## Pb7S4Se3 (#166), R-3m chemical order, 29% hetero-pairs
AM05 results
computed band gap: 0.3 eV

## BiSb (#186)
RPBE results
computed band gap: 0.0 eV

## LiNaNbO6Ta (#146), under uniaxial strain of +1% in the [1-100] direction, other dimensions fixed
PBE results
computed band gap: 3.2 eV

## Bi2GeTe4, sheet
HSE06@PBE results
computed band gap: 1.4 eV

## Al2PSb (#160), +2% biaxial strain parallel to (0001)
r2SCAN+rVV10 results
computed band gap: 0.7 eV

## C5Ta2TiW2 (#12)
PBEsol results
computed band gap: 0.0 eV

## Cl12InK4Ta (#166), -1.5% biaxial strain parallel to (0001)
HSE06@PBE results
computed band gap: 3.1 eV

## AlGaN2 (#8)
PBEsol results
computed band gap: 2.7 eV

## GeO3Ti (#99)
GW (G0W0@PBE) results
computed band gap: 2.8 eV

## TiSi2O6 (C222)
GW (G0W0@PBE) results
computed band gap: 7.0 eV

## NaO (Immm), -3.6% biaxial strain in the (010) plane
PBE results
computed band gap: 1.8 eV

## Cl3K5Se (#189)
HSE06@PBE results
computed band gap: 1.7 eV

## Ge2Sc2Te5 (#164)
PBE0 results
computed band gap: 1.8 eV

## NiPdSi2 (#11), ε_biax = +4.5% in the (001) plane, all other strains zero
PBE results
computed band gap: 0.0 eV

## Y2Sc3Al2InN8 (Pmm2), +1.8% shear strain between [100] and [010]
PBE results
computed band gap: 0.7 eV

## InGaAl2Sb4 (Pm), -1% uniaxial strain along [001]
PBE0@PBE results
computed band gap: 1.4 eV

## monoclinic InSe, uniaxially strained by +2.25% along [010]
PBE+D3(BJ) results
computed band gap: 0.5 eV
measured: unstrained InSe (hexagonal): band gap 1.32 eV (30 K)

## MgO4Sr3 (#123)
HSE03 results
computed band gap: 4.4 eV

## MoReTe4 (P-6m2), at 1 GPa
r2SCAN+rVV10 results
computed band gap: 0.0 eV

## CO2 (#136), at 4 gigapascals
MS2 results
computed band gap: 1.2 eV

## AgF6KSn (#216)
PBEsol results
computed band gap: 1.6 eV

## Hf2N5Ti3 (#166)
PBE+SOC results
computed band gap: 0.0 eV

## GeHf2O8Si (#82)
PBEsol results
computed band gap: 4.5 eV

## rocksalt CNb
r2SCAN results
computed band gap: 0.0 eV
measured: band gap 0 eV (a metal, no gap)